DFT results

* NiGaAs (F-43m): DFT-LDA lowest Γ-point phonon frequency excluding acoustic modes (imaginary reported as negative) 177.3 cm^-1
* YScGa2O6 (P21/c), -2% biaxial strain in the (001) plane: GGA-PBEsol cell length a 5.200 Å, b-axis length 5.186 Å, cell length c 9.851 Å, mass per unit volume 5.347 g cm⁻³, ⟨dNN⟩ 1.896 Å, shortest O nearest-neighbour distance 1.824 Å
* α-cristobalite SiO2 (P41212): GGA-PBEsol (remark: doubtful: it includes the strain energy of another functional's geometry) ΔE (vs. P1 phase) -35.65 meV per atom
* LaFeGa2O6 (I-42m): MACE-MPA-0 (machine-learned potential) lowest Γ-point phonon frequency excluding acoustic modes (imaginary reported as negative) -204.3 cm^-1
* magnesium alanate, 2D slab: DFT-LDA lowest Γ-point phonon frequency excluding acoustic modes (imaginary reported as negative) -273.2 cm^-1
* corundum-type titanium(III) oxide (R-3c): LAK (remark: doubtful) DOS near EF (about ±0.2 eV) 0.325 states/eV per atom
* monoclinic TiHfPbCaO6 (Pm), pressure: 12 GPa: GGA-PBEsol (remark: doubtful: the cells may differ in a second way, such as a distortion that only some of them made, so their differences needn't come from the stated change) V/N 12 A^3/atom
* α-cristobalite-like carbon dioxide (P4_12_12): PET-MAD-S 1.6 (machine-learned potential) bulk modulus B0 142 GPa; vs expt.: CO2 (I, Pa-3): bulk modulus 6.1 GPa
* monoclinic TiGeSiO6 (P2), -3.6% [001] uniaxial strain, lateral dimensions fixed: PBE0 calculated bandgap 6.9 eV
* orthorhombic sodium vanadium fluoride Na5VF9 (Pmc2_1): PBE+U largest single-site spin moment (m_max) 0.980 μB
* 2H-tungsten ditelluride: GGA-PBE electron effective mass m* 0.42 m0
* orthorhombic zinc manganese nickel oxide ZnMnNiO4 (Imma): PET-OMat-S (machine-learned potential) V/N 11 A^3/atom
* trigonal MoNbS3Se (P3m1), pressure: 0.5 GPa: PBE+D3(BJ) V/N 18 A^3/atom
* rhombohedral tantalum titanium vanadium carbide Ta3Ti2V2C7 (R-3m), under biaxial strain of +0.75% in the (11-20) plane: GGA-PBEsol V/N 10 A^3/atom
* monoclinic ordered Ge0.375Si0.625 (Cm): GFN1-xTB (tight binding) V/N 23 A^3/atom
* pyrochroite MnH2O2 (P-3m1): DFT-LDA (remark: not the ground state) hole effective mass (harmonic mean over directions) 1.170 m0, Voigt–Reuss–Hill shear modulus 35.38 GPa, isotropic Young's modulus in the Voigt–Reuss–Hill (VRH) scheme 90.94 GPa, elastic tensor component C11 150.4 GPa, elastic tensor component C12 68.26 GPa, elastic tensor component C13 34.76 GPa
* zincblende gallium arsenide: GGA-PBEsol hole effective mass (harmonic mean over directions) 0.067 m0; vs expt.: hole mass 0.5 m_e (zinc blende)
* trigonal alumina (P3_121): HSE06@PBE calculated direct band gap 5.394 eV; vs expt.: Al2O3 (sapphire, R-3c): band gap 9.0 eV
* rhombohedral gallium aluminum oxide GaAlO3 (R-3), pressure: 8 GPa: PBE0@PBE calculated direct band gap 6.694 eV; vs expt.: GaAlO3 (alloy, R-3c): band gap 6.45 eV (film, XPS energy-loss onset)
* orthorhombic intermetallic Ag2NiSn (Pmmn): GGA-PBEsol DOS near EF (about ±0.2 eV) 0.411 states/eV per atom
* monoclinic ordered GeS0.5Te0.5 (Cm), under biaxial strain of -2% in the (001) plane: GGA-PBEsol (remark: doubtful: the gap is so narrow that the bands may be crossed or inverted) calculated bandgap 0.1 eV
* rhombohedral calcium palladium fluoride CaPdF6 (R-3), under biaxial strain of -3% in the (0001) plane: GLLB-SC calculated bandgap 3.9 eV
* Cs6S2ICl (P-6m2): SevenNet-l3i5 (machine-learned potential) ΔEf -1.2 eV atom⁻¹
* cubic sodium silver oxide NaAgO (F-43m), under biaxial strain of +2% in the (001) plane: GGA-PBEsol V/N 15 A^3/atom; vs expt.: unstrained NaAgO (I-4m2): volume 17.37 Å³/atom (diffraction)
* rhombohedral ordered Mg0.2Zn0.8S0.8Se0.2 (R3m): GGA-PBEsol electron effective mass m* 0.16 m0
* CaLaScO4 (I4mm): DFT-LDA ΔEf -3.0 eV atom⁻¹
* orthorhombic ordered Zr0.25Ti0.75Si0.5Ge0.5 (Pmm2), pressure: 4 GPa: GGA-PBE longest center-to-vertex distance in the Zr coordination polyhedron 3.059 Å, relative volume change -3.607 %
* Ti6AlSiC4 (P-6m2), -2.25% biaxial strain in the (0001) plane, other dimensions held: GGA-PBEsol ⟨dNN⟩ 2.174 Å, shortest Al nearest-neighbour distance 2.825 Å, longest center-to-vertex distance in the Al coordination polyhedron 2.980 Å
* trigonal ordered InP0.5As0.5 (P3m1): GGA-PBEsol V/N 27 A^3/atom
* tetragonal potassium niobate (P4mm), -2.25% uniaxial deformation along [110]: GGA-PBEsol (remark: doubtful) electron effective mass m* 0.39 m0
* trigonal ordered WSe0.25Te1.75 (P3m1), under biaxial strain of +1% in the (0001) plane: rev-vdW-DF2 calculated bandgap 0.4 eV
* K2BaGeO4 (I-4), at 12 GPa: GGA-PBEsol V/N 16 A^3/atom